* CuNb3O8 [P21/c, No. 14]: r2SCAN0 volume 11.6 Å³ per atom; vs experimental value: volume 11.67 Å³/atom (diffraction)